Sc2YAlO6 in R-3, #148 by r2SCAN -> density ρ 4.261 g/cm³, average nearest-neighbor distance ⟨dNN⟩ 1.995 Å, unit-cell edge length a 5.467 Å, cell parameter along the c axis 13.63 Å, Sc-site bond length averaged over the 6 nearest neighbours 2.148 Å
Cs2Al2P2S in C2/m by HSE06 -> unit-cell edge length a 13.12 Å, cell length b 3.978 Å, cell parameter along the c axis 8.753 Å, density ρ 3.498 g/cm³, average nearest-neighbor distance ⟨dNN⟩ 2.633 Å, angle β between the conventional lattice vectors a and c 120.7 deg
Ti2Nb2CN3 in P4mm, #99 by HSEsol -> average volume per atom 10 Å3/atom
YInGa2N4 in I-4, #82, under biaxial strain of -1.2% in the (001) plane by DD-RSH-CAM -> computed band gap Eg 2.8 eV
PBiO5 in C2/c by PET-OMat-S (machine-learned potential) -> compression modulus 58 GPa
vacancy-ordered double perovskite Cs2TeBr6 in Fm-3m, #225 by PBEsol -> modulus of rigidity (Hill average) 6.45 GPa, Young's modulus (Voigt–Reuss–Hill average) 16.31 GPa, elastic constant C11 18.05 GPa, elastic constant C12 8.31 GPa, elastic constant C44 7.78 GPa
Ta2Nb4Mo5W in Cm by TM (remark: doubtful: it includes the strain energy of another functional's geometry) -> formation energy -0.1 eV atom⁻¹
Ba2SeS2 in C2/m, #12 by HSE06 -> computed band gap Eg 2.5 eV
RuCuGa2 in P4/mmm, #123 by PBEsol -> formation energy -0.2 eV atom⁻¹
Cd5S4Se in R3m, at 4 GPa by r2SCAN (remark: without LO-TO splitting) -> highest Γ-point phonon frequency 318 cm-1
wurtzite BP by PBEsol -> average volume per atom 12 Å3/atom [measured: BP (F-43m): volume 11.77 Å³/atom (diffraction)]
SnSi2Ge3 in Cm, #8, under biaxial strain of -1% in the (001) plane by rVV10 -> average volume per atom 25 Å3/atom